With DFT (r2SCAN), we obtain for Sn3Pd12Fe in No. 123 a ΔH_f of -0.40 eV atom⁻¹.
With DFT (r2SCAN), we obtain for Zn8Ba3 in No. 71 a modulus of rigidity (G) of 7 GPa and an elastic modulus of 20 GPa.
Calculations on Li2VF5 in C2/c with r2SCAN+U yield a calculated band gap of 1.96 eV.
Calculations on S in P3221 with hybrid DFT (HSE06) yield a calculated band gap of 2.94 eV. Experiment gives S (Fddd) a band gap of 2.5 eV.
Calculations on the (121) face of Pd4MgH4 in No. 87 with DFT (r2SCAN) yield an E_vac − E_F of 4.82 eV.
With DFT (r2SCAN), we obtain for the (101) face of Ga9Ru5Sm2 in No. 139 an E_vac − E_F of 4.18 eV.
Calculations on the (110) face of AlMg2Sm3 in No. 123 with DFT (r2SCAN) yield a surface energy σ of 1.02 J/m2.
Calculations on Ca2Cs2TeO6 in No. 148 with hybrid DFT (HSE06) yield a calculated smallest direct band-gap energy E_g,dir of 4.48 eV.
With r2SCAN+U, we obtain for FeTiO3 in Cc a ΔH_f of -2.57 eV atom⁻¹. Experimentally, FeTiO3 (ilmenite, R-3) has a formation enthalpy of -1239 kJ/mol (298 K).
Calculations on Ag3PS4 in No. 31 with DFT (r2SCAN) yield an atomic volume of 21.5 Å³/atom. Experimentally, it has a volume of 21.32 Å³/atom (diffraction).
Calculations on the (10-11) face of Na2O2 in No. 189 with DFT (r2SCAN) yield a surface energy σ of 0.72 J/m2.
Calculations on La2O in No. 123 with DFT (r2SCAN) yield an elongation at peak tensile stress of 28 % and a theoretical tensile strength along c of 5.39 GPa.
With DFT (r2SCAN), we obtain for MnZn4Se4S in No. 44 a ΔH_f of -0.89 eV atom⁻¹.
With r2SCAN+rVV10, we obtain for Bi2LiCl7 in No. 2 a magnetization M of 0.00 Bohr magnetons per atom.
With DFT (r2SCAN), we obtain for the (100) face of Al4RhLi3 in No. 229 a surface energy σ of 0.95 J/m2.
With diffusion Monte Carlo on cohesion (with LDA's fixed nodes, against r2SCAN), we obtain for antifluorite Li2O a diffusion Monte Carlo correction to the cohesive energy of 0.03 eV atom⁻¹.
With hybrid DFT (HSE06), we obtain for GaSc3O6 in No. 148 a calculated band gap of 6.26 eV.
With DFT (r2SCAN), we obtain for Au5Cu2 in No. 139 a magnetization M of 0.00 Bohr magnetons per atom.
With r2SCAN+rVV10, we obtain for Ga2CuAgTe2Se2 in No. 5 a ΔH_f of -0.40 eV atom⁻¹.
Calculations on GaZn2CuTe4 in No. 82 with DD-r2SCANH with spin-orbit coupling yield a calculated band gap of 1.29 eV.
With DFT (r2SCAN), we obtain for Rh2SrH7 in No. 65 a ΔH_f of -0.36 eV atom⁻¹.
With DFT (r2SCAN), we obtain for Ac2C2Te in No. 15 a D_calc of 7.58 g/cm3, a decomposition energy ΔE_d (compound minus competing phases) of 13 meV/atom, an E_coh of 5.82 eV atom⁻¹ and an electronic DOS g(E_F) of 0.15 per eV per atom.
Calculations on the (11-20) face of γ2-Al8Mn5 with DFT (r2SCAN) yield a surface energy σ of 1.36 J/m2.
With DFT (r2SCAN), we obtain for the (102) face of InAgBa2O4 in No. 123 a surface energy σ of 0.87 J/m2.
With hybrid DFT (HSE06), we obtain for Cd2Sb2O7 in No. 227 a calculated smallest direct band-gap energy E_g,dir of 2.47 eV, a D_calc of 7.08 g/cm3 and a decomposition energy ΔE_d (compound minus competing phases) of -47 meV/atom.
With DFT (r2SCAN), we obtain for the (210) face of NiFe3Si in No. 198 a surface energy σ of 2.35 J/m2.
Calculations on Ni3La2Sb4 in No. 115 with DFT (r2SCAN) yield a ΔH_f of -0.77 eV atom⁻¹.
Calculations on Zn3Cs2SiP4 in No. 21 with LAK yield a D_calc of 4.12 g/cm3 and a decomposition energy ΔE_d (compound minus competing phases) of 5 meV/atom.
Calculations on Cs4PdP2O8 in No. 2 with hybrid DFT (HSE06) yield an atomic volume of 21.9 Å³/atom.
Calculations on the (113) face of AlZn7Ca2 in No. 115 with DFT-PBEsol yield a surface energy σ of 1.06 J/m2.
Calculations on Cs2Pt3S4 in Fmmm with the RPA on formation and cohesion (on r2SCAN's orbitals) yield a RPA formation energy of -0.82 eV atom⁻¹.
Calculations on Mn6Co5Ga in Pmmm with DFT (r2SCAN) yield a ΔH_f of -0.18 eV atom⁻¹.